Calculated properties

According to MACE-MPA-0 (machine-learned potential), a neutral vacant N site (Va_N) (site 2 of 3) in Zr6CN3 (space group #146) (30-atom simulation cell, with respect to the elemental phases) has a formation energy of 3.76 eV. At the GGA-PBEsol level, a (11-20)-oriented surface of Be3ZnS2Se2 (space group #160) (3.6 Å slab) shows an ionization energy of 6.43 eV. According to GGA-PBE, fcc aluminium has a density of states within about 0.4 eV of the Fermi level of 0.406 states/eV per atom, a Drude plasma energy (mean over directions) of 12.45 eV and a resistivity times mean free path, ρλ (mean over directions) of 5.019 10⁻¹⁶ Ω m². Experiment gives it a plasma energy of 15.2 eV (from fit of measured dielectric function to free-electron model, optical) and a product of resistivity and mean free path of 7.6 10⁻¹⁶ Ω m² (single crystal, by Fuchs' model, residual resistivity against thickness). At the GGA-PBE level, Co4HfZrSi4 (space group #123) shows a bulk modulus of 188 GPa.